{"formula": "AlIn2N3", "sg": "Cmc21", "case": "temperature: 300, mass of: In, mass: 65.4", "xc": "Boltzmann equation in the hybrid HSE06, with In's mass set to 65.4", "relative coherence contribution to the lattice thermal conductivity at room temperature (BTE, HSE06, mass of one element modified) [%]": 0.17, "4ph share of the total scattering rate of heat-carrying phonons at room temperature (HSE06 phonon BTE, mass substitution on one element) [%]": 3.3, "Λ50% of κL accumulation (300 K, BTE, HSE06, one element's mass changed) [nm]": 432.5, "a-axis lattice thermal conductivity at room temperature (BTE, HSE06, atomic mass of one element modified) [W m⁻¹ K⁻¹]": 58.46, "b-axis lattice thermal conductivity κ_lat at room temperature with mass substitution on one element (HSE06, phonon BTE) [W m⁻¹ K⁻¹]": 66.33, "c-axis lattice thermal conductivity κl at room temperature from Boltzmann transport with the HSE06 hybrid functional and a modified mass for one element [W m⁻¹ K⁻¹]": 66.50}
{"formula": "TcSi(210) slab", "sg": "P213", "xc": "r²SCAN", "electron work function [eV]": 4.41}
{"formula": "Sr2N", "sg": "R-3m", "case": "(0001) surface", "xc": "r2SCAN+rVV10", "electron work function [eV]": 3.39}
{"formula": "RbMo3S3", "sg": "P63/m", "xc": "r2SCAN+rVV10", "ρ [g/cc]": 5.10, "energy above the convex hull of competing phases [meV/atom]": -45, "E_coh [eV/atom]": 4.96}
{"formula": "NiSc", "sg": "Pm-3m", "xc": "r²SCAN", "bulk modulus K [GPa]": 117}
{"formula": "Sc4HfN5", "sg": "I4/mmm", "xc": "Eliashberg theory (on r2SCAN's linear response, with PBEsol's spin-orbit correction)", "r2SCAN electronic specific heat coefficient γ, including any spin-orbit correction [mJ/(mol K²)]": 4.03, "r2SCAN superconducting critical temperature from the anisotropic Eliashberg equations with any spin–orbit coupling (SOC) correction applied [K]": 1.2, "electron-phonon coupling parameter λel-ph": 0.27, "Tc (isotropic Migdal–Eliashberg) [K]": 0.0, "λ⟨ω²⟩ (r2SCAN, with any SOC correction) [meV²]": 723, "r2SCAN logarithmically averaged phonon energy ħω_log, with the spin-orbit coupling correction if any [meV]": 43.8}
{"formula": "SrCaCl4", "sg": "I41/a", "xc": "r2SCAN+rVV10", "magnetic moment per atom [μB per atom]": 0.00}
{"formula": "Ag2S", "sg": "Cmcm", "lab value": "Ag2S (P21/c): volume 18.93 Å³/atom (diffraction)", "xc": "HSEsol", "volume per atom [A^3/atom]": 20.4}
{"formula": "Ba2BiTaO6", "sg": "C2/m", "case": "(111) surface", "xc": "r²SCAN", "specific surface energy [J/m²]": 0.56}
{"formula": "Mg2ZnAs2", "sg": "P3m1", "case": "gap: G0W0", "xc": "MPB, on r2SCAN with the gap of G0W0@r2SCAN", "remark": "the shortest wavelength that was tried", "lower wavelength bound of a waveguide's anomalous-dispersion regime [nm]": 983}
{"formula": "AlCd2AgSe4", "sg": "I-42m", "xc": "r²SCAN", "volume per atom [A^3/atom]": 26.7}
{"formula": "GaSrGe", "sg": "P63/mmc", "xc": "phonons alone in PBEsol, at 300 K", "300 K mean free path of conduction electrons [nm]": 2.8}